Simulation summary

1. HfMo3N4 [P-3m1]: PBEsol volume 10.2 Å³/atom
2. gamma''-iron mononitride: PET-OMat-S (machine-learned potential) volume 9.4 Å³/atom; vs measured: volume 9.99 Å³/atom (diffraction)
3. S3Se4TeTi4 [P3m1]: GFN1-xTB (tight binding) (remark: doubtful: it relaxed to a cell whose proportions differ from the given one's by over 8%) volume 18.5 Å³/atom
4. AlCNi3 [Pm-3m], -0.75% equibiaxial strain in (001): PBEsol volume 10.3 Å³/atom
5. GeSi [P3m1], ε_[0001] = +0.75%, uniaxial: PBEsol volume 21.5 Å³/atom
6. N8Si3Zr3 [Pm]: PBEsol volume 13.3 Å³/atom
7. C [Fd-3m]: PBE volume 5.7 Å³/atom; vs measured: volume 5.67 Å³/atom (293 K, diffraction)
8. N6RuSc5 [P-3m1]: PBEsol volume 10.8 Å³/atom
9. PbMg2SeTe2 [Imm2]: BLYP+D3 volume 35.4 Å³/atom
10. Ge4NiPt2Zr [Pm]: r2SCAN volume 17.0 Å³/atom
11. CNZr2 [P4/mmm]: PET-MAD-S 1.6 (machine-learned potential) volume 12.6 Å³/atom
12. AlGaO5Sn [P2/m]: SevenNet-l3i5 (machine-learned potential) volume 11.7 Å³/atom
13. Cd6S3SeTe2 [P3m1], ε_[11-20] = -0.75%, uniaxial: PET-OMAD-S (machine-learned potential) volume 28.2 Å³/atom
14. SiSn [Pmma]: PBE volume 27.9 Å³/atom
15. Mg2SeS [P-4m2]: PET-MAD-S 1.6+D3(BJ) (machine-learned potential) volume 24.1 Å³/atom
16. alpha-C2SiTi3: PBEsol volume 11.7 Å³/atom; vs measured: volume 11.96 Å³/atom (diffraction)